First-principles data

r²SCAN+U run on Mn₃Fe₄V₆O₂₄ (P-1), (010) face, outermost layer O (out of FeO₃), subsurface FeO₂ (out of FeO₃) and V, from the bulk band edges finished: ionization potential = 6.46 eV
r²SCAN+rVV10 with HSE06 band edges run on indium monophosphide, P-on-In antisite defect finished: E(2+/+) - E_VBM = 0.78 eV, E_CBM - E(2+/+) = 0.64 eV, E(+/0) - E_VBM = 1.04 eV, donor ionization energy (+/0) = 0.38 eV
r²SCAN+rVV10 with HSE06 band edges run on 2H-tungsten(IV) telluride (P6₃/mmc), vacancy on the W sublattice, growth conditions most conducive to defect formation finished: midgap formation energy = 2.60 eV
r²SCAN run on M-yttrium orthotantalate, (010) face, outermost layer 2 O, subsurface Y finished: displacement of surface oxygen atoms away from the middle of the slab = -0.02 angstrom
r²SCAN+rVV10 run on Bi₂Ge₂S₅ (P-3m1), (0001) face, outermost layer S, subsurface Bi finished: displacement of surface sulfur atoms away from the middle of the slab = 0.00 angstrom
r²SCAN+rVV10 run on CrPSe₃ (P2₁/m) finished: energy per unit area required to peel a layer from the bulk = 18.1 meV/Å^2, energy cost per atom of exfoliating a layer = 63 meV atom⁻¹, monolayer ionization energy = 5.02 eV, single-layer electron affinity = 4.50 eV
r²SCAN with HSE06 band edges run on alpha-cristobalite germanium(IV) oxide (P4₁2₁2), N substitutional on O finished: unpaired electron count at charge +1 = 2, unpaired electron count at charge 0 = 1, unpaired electron count at charge -1 = 0.00
r²SCAN run on NbRh₃ (Pm-3m), (110) face, outermost layer a half layer of Rh, subsurface NbRh finished: displacement of surface rhodium atoms away from the middle of the slab = -0.14 angstrom
r²SCAN with HSE06 band edges run on ferroelectric lithium metaniobate, Zn substitutional on Li, growth conditions most conducive to defect formation (remark: further charges may be stable) finished: midgap formation energy = -1.13 eV
r²SCAN+rVV10 run on CdI2-type palladium ditelluride, dilute-limit V incorporation (remark: it replaces Pd) finished: enthalpy of solution at saturation = 0.62 eV, volume change = 0.9 Å³ per solute atom, magnetic moment m of the solute = 2.2 μB
r²SCAN run on V2O(PO4) (I41/amd) finished: local magnetic moment on V = 1.91 μB [measured: V2O(PO4) (C2/c): ordered moment 1.2 μB (single crystal, for V, 4 K, single-crystal neutron diffraction)]
HSE06 run on BiB2O4F (P32), (10-10) surface, ending in O over BiF (out of BiF2) and B, from the bulk band edges finished: conduction band minimum below the vacuum level = 2.48 eV
HSE06 run on alpha-quartz silicon(IV) oxide (P3₂21), defect pair of a Zr substitutional on Si and an As substitutional on Si (remark: the host may rearrange around As_Si–Zr_Si(-1)) finished: binding energy E_b for Fermi level at the conduction band minimum (positive means attraction) = 0.71 eV
PBE0 run on corundum (aluminum(III) oxide), defect pair of a F substitutional on O and a F substitutional on O finished: E(2+/0) - E_VBM = 6.99 eV, E(0/2−) - E_VBM = 8.12 eV
r²SCAN with HSE06 band edges run on CuAu-I GaAlAs₂, Si substitutional on Al, growth conditions most conducive to defect formation finished: midgap formation energy = 0.35 eV
r²SCAN+rVV10 with HSE06 band edges run on Ba₂CaTe₃ (P-3m1), H interstitial finished: E(+/−) - E_VBM = 1.06 eV, E_CBM - E(+/−) = 1.12 eV